Simulation summary

According to PET-MAD-S 1.6 (machine-learned potential), TiAlN2 [R3m] has a mean atomic volume of 11.3 Å^3/atom.
At the DFT (PBEsol) level, In2Ga2PSb3 [Amm2] (+1.6% biaxial strain in the (001) plane) shows a mean atomic volume of 29.6 Å^3/atom.
According to r2SCAN meta-GGA, AlGaInP3 [P1] has a mean atomic volume of 22.1 Å^3/atom.
According to Stillinger-Weber (force field), ordered Hg0.25Zn0.75S0.5Te0.5 [P3m1] ((0001)-plane biaxial strain: -2%) has a mean atomic volume of 24.9 Å^3/atom.
According to DFT (PBE), delta2-MoN has a mean atomic volume of 10.0 Å^3/atom. In the lab, MoN (P63mc) shows a volume of 10.01 Å³/atom (diffraction).
At the r2SCAN+rVV10 level, Co3RuSi8 [C2/m] shows a mean atomic volume of 13.0 Å^3/atom.
At the GFN1-xTB (tight binding) level, Al7As6Sb [I-4m2] shows a mean atomic volume of 22.2 Å^3/atom.
According to RPBE, ordered W0.5Mo0.5O2 [Cmmm] has a mean atomic volume of 11.4 Å^3/atom.